DFT results

hybrid DFT (HSE06) run on Sr₆YAl(BO₃)₆ (R3̄, No. 148) finished: theoretical band gap = 6.82 eV
optB86b-vdW run on Mg₂ZnTe₃ (Cc, No. 9) finished: magnetic moment = 0.00 μB per atom
DFT (r2SCAN) run on calcite-type gallium orthoborate finished: formation energy = -2.33 eV per atom
a hybrid's calculation of manganese's light (HSE06 ΔSCF on r²SCAN+U's structure, scaled to measurement) run on MgCdSeS (P3m1, No. 156) finished: energy of Mn²⁺'s emission = 2.231 eV
DFT (r2SCAN) run on (010)-oriented SrMg₉Ga₃ surface (C2/m, No. 12) (remark: on the SrMgGa side of (010), next to Mg and Sr) finished: barrier to splitting adsorbed H2 in r2SCAN = 0.50 eV, barrier to splitting gaseous H2 in r2SCAN = 0.423 eV, energy of H2's fragments side by side in r2SCAN = -0.79 eV, transition-state energy for splitting H2 in r2SCAN = 0.42 eV
DFT (r2SCAN) run on GdYO₂ (P6₃/mmc, No. 194) finished: formation energy = -3.10 eV per atom
r²SCAN+rVV10 run on PdSiS₃ (C2/m, No. 12) finished: energy of the cheapest swap of two unlike atoms = 2.91 eV
DFT (r2SCAN) run on W2Mo5 (R-3m) finished: bulk modulus = 286 GPa
r²SCANh run on PdSe2 (C2/c) finished: magnetic moment = 0.00 μB per atom
r²SCAN, with faces that a learned potential relaxed and DFT didn't run on Ba₄CoNbO₈ (Cmmm, No. 65) finished: formation energy of a 5 nm particle, from slabs that a learned potential relaxed and DFT didn't = -2.667 eV per atom
DFT (r2SCAN) run on Ti₈Si (I4/mmm, No. 139) finished: shear modulus = 50 GPa, Young's modulus = 132 GPa
HSE06+D3 run on GeS2 (R-3m), no spin finished: formation energy = -0.30 eV per atom; vs expt.: GeS2 (phase not stated): formation enthalpy -125.4 kJ/mol (298 K)
hybrid DFT (HSE06) run on NdSc₃Hf₄O₁₄ (R3̄m, No. 166) (remark: 4f levels left out) finished: theoretical band gap = 4.15 eV
DFT (r2SCAN) run on Sc₄Ge₂C (I4/mmm, No. 139) finished: density = 4.21 g/cm³, energy above competing phases = -10 meV/atom, cohesive energy = 5.39 eV/atom, states at Fermi level = 0.08 per eV per atom
DFT (r2SCAN) run on HfTaN (P3̄m1, No. 164) finished: bulk modulus = 240 GPa
r²SCAN+rVV10 run on B31 nickel monosilicide finished: magnetic moment = 0.00 μB per atom